Computed values

Within DFT (PBE), GaSr2PN4 (space group P4mm) is found to have an average DOS within approximately ±0.2 eV of the Fermi level of 0.255 states/eV per atom. InScO3 (space group R32) was studied in DFT (PBE), where its stiffness matrix element C33 equals 224.4 GPa, its stiffness matrix element C44 equals 65.02 GPa, its ν_VRH equals 0.320, its longitudinal sound speed in the polycrystalline material equals 6.774 km s⁻¹, its aggregate shear-wave velocity VS equals 3.489 km s⁻¹ and its θD from elastic constants equals 500.0 K. AgSbTe2 (space group R-3m) was studied in MACE-MPA-0 (machine-learned potential), where its V/N equals 28.9 Å^3/atom. Experimentally, AgSbTe2 (P4/mmm) has a volume of 27.91 Å³/atom (293 K, diffraction). Within GFN1-xTB (tight binding), In3GaP4 (space group R3m) (+1% uniaxial strain along [0001]) is found to have an E_strain of 0.814 meV atom⁻¹ and a uniaxial stress (+ tensile, − compressive) of 1.019 GPa. WSeTe (space group P63mc) (under biaxial strain of -1.5% in the (0001) plane) was studied in PET-OMat-S+D3(BJ) (machine-learned potential), where its E_strain equals 6.025 meV atom⁻¹ and its direction-averaged in-plane stress σip (positive for tension) equals -2.960 GPa. Within DFT (LDA), GaIn2P3 (space group P3m1) (uniaxial strain ε = +0.75% along [0001]) is found to have a me* of 0.06 m₀. Within PET-MAD-S 1.6 (machine-learned potential), Ru4NbTaTi2 (space group Pmmm) is found to have a frequency of the lowest Γ-point optical mode (negative values denote imaginary frequencies) of 103.0 cm⁻¹. Within DFT (r2SCAN), ferroelectric NbLiO3 (under biaxial strain of +0.8% in the (10-10) plane) is found to have a calculated bandgap energy of 3.83 eV. As measured, unstrained NbLiO3 (R3c) has an optical gap of 3.68 eV (direct, stoichiometric composition). Within DFT (r2SCAN), In2Ca (space group P63/mmc) is found to have a V/N of 27.0 Å^3/atom. Within hybrid DFT (HSE06), MoTi2HfO8 (space group Imm2) is found to have a magnetic moment per atom of 0.17 Bohr magnetons per atom. Within GW (G0W0@PBE), cubic AlP ((001) plane strained biaxially by +2%, remaining dimensions unchanged) is found to have a calculated smallest direct gap of 3.783 eV. When unstrained AlP (zincblende, F-43m) is measured, the smallest direct gap is 3.62 eV (298 K). CsCl-type RuZr was studied in DFT (PBE), where its average DOS within approximately ±0.2 eV of the Fermi level equals 0.309 states/eV per atom, its mean Fermi velocity ⟨vF⟩ equals 5.956 10⁵ m/s, its Drude plasma energy ħω_p averaged over directions equals 4.707 eV and its ⟨ρλ⟩ (orientational average) equals 17.11 10⁻¹⁶ Ω m². Within GFN1-xTB (tight binding), W2MoReS8 (space group Pmm2) (remark: doubtful: it relaxed to a cell whose proportions differ from the given one's by over 8%; without LO-TO splitting) is found to have an ω_max(Γ) of 439 cm⁻¹. ZrPCl (space group P3m1) (under biaxial strain of +1.2% in the (0001) plane) was studied in PBE+D3(BJ), where its frequency of the lowest Γ-point optical mode (negative values denote imaginary frequencies) equals 131.7 cm⁻¹. MoW3Ge3Si5 (space group P4mm) was studied in PET-OMAD-S (machine-learned potential), where its stiffness matrix element C44 equals 152.6 GPa. Within HSE06@PBE, Zn2MgO3 (space group Imm2) (uniaxial strain ε = +1.2% along [001]) is found to have a calculated bandgap energy of 3.24 eV. As measured, Zn2MgO3 (alloy, P63mc) has a band gap of 3.99 eV (film, optical transmission).